Task: estimate the DFT (r2SCAN) result for rhombohedral GdKS₂ [R-3m, No. 166].
Answer: average volume per atom 26 Å3/atom
Experiment gives it a volume of 26.20 Å³/atom (303 K, diffraction).

Q: What does r2SCAN+rVV10 give for hexagonal NbNaSe₂ [P6₃/mmc, No. 194]?
A: The average volume per atom is 20 Å3/atom.
When it is measured, the volume is 20.10 Å³/atom (diffraction).

Q: What does r2SCAN+rVV10 give for monoclinic Rb₂GeSe₃ [C2/m, No. 12]?
A: The average volume per atom is 34 Å3/atom.
As measured, Rb2GeSe3 (C2/m) has a volume of 33.99 Å³/atom (diffraction).

Q: What does hybrid DFT (HSE06) give for foordite (tin niobate)?
A: The average volume per atom is 13 Å3/atom.
In experiments on SnNb2O6 (C2/c), the volume is 12.87 Å³/atom (diffraction).

Task: estimate the DFT (r2SCAN) result for trigonal V₄Al₂O₉ [P-3c1, No. 165].
Answer: average volume per atom 10 Å3/atom

Q: What does DFT (r2SCAN) give for MgHg3Te4 [P-43m]?
A: The average volume per atom is 35 Å3/atom.

Task: estimate the DFT (r2SCAN) result for cubic GaPdLi₂ [F-43m, No. 216].
Answer: average volume per atom 14 Å3/atom

Q: What does DFT (r2SCAN) give for tetragonal Ga₂Ag₄Na [P4₂/mnm, No. 136]?
A: The average volume per atom is 19 Å3/atom.

Task: estimate the hybrid DFT (HSE06) result for trigonal GeSi₃O₈ [P3₂21, No. 154].
Answer: average volume per atom 13 Å3/atom

Q: What does DFT (r2SCAN) give for orthorhombic Mn₂B₃ [Cmcm, No. 63]?
A: The average volume per atom is 8 Å3/atom.

Task: estimate the rev-vdW-DF2 result for Ca2In2Te5 [P-3m1].
Answer: average volume per atom 36 Å3/atom

Task: estimate the r2SCAN+rVV10 result for Hg2Cd2ZnSe5 [I-4m2].
Answer: average volume per atom 27 Å3/atom

Q: What does r2SCAN+rVV10 give for orthorhombic ZnCu₂GeTe₂S₂ [P2₁2₁2, No. 18]?
A: The average volume per atom is 22 Å3/atom.

Task: estimate the DFT (r2SCAN) result for YTaB4 [P6/mmm] (no spin).
Answer: average volume per atom 10 Å3/atom

Q: What does hybrid DFT (HSE06) give for monoclinic NaSb [P2₁/c, No. 14]?
A: The average volume per atom is 30 Å3/atom.
Experimentally, it has a volume of 29.80 Å³/atom (diffraction).

Task: estimate the hybrid DFT (HSE06) result for monoclinic Zn₃Cs₂F₈ [C2/m, No. 12].
Answer: average volume per atom 18 Å3/atom

Q: What does r2SCANh give for hexagonal PbRbIO₆ [P6₃22, No. 182]?
A: The average volume per atom is 18 Å3/atom.

Q: What does DFT (r2SCAN) give for Ho4PtCu3 [Pm]?
A: The average volume per atom is 21 Å3/atom.

Task: estimate the DFT (r2SCAN) result for orthorhombic strontium stannate [Pnma, No. 62].
Answer: average volume per atom 13 Å3/atom
Measurements on SrSnO3 (Pnma) find a volume of 13.07 Å³/atom (diffraction).

Task: estimate the DFT (r2SCAN) result for MgPt5As [P4/mmm].
Answer: average volume per atom 16 Å3/atom

Q: What does r2SCAN+rVV10 give for orthorhombic Ag₂SrSiSe₄ [I222, No. 23]?
A: The average volume per atom is 25 Å3/atom.

Q: What does r2SCAN+rVV10 give for monoclinic YSrF₅ [C2/c, No. 15]?
A: The average volume per atom is 13 Å3/atom.

Q: What does DFT (r2SCAN) give for Tb2Cu2Cd [Cmmm]?
A: The average volume per atom is 21 Å3/atom.

Q: What does DFT (r2SCAN) give for Pb2Sb2O7 [Ima2]?
A: The average volume per atom is 14 Å3/atom.
Experiment gives it a volume of 13.93 Å³/atom (diffraction).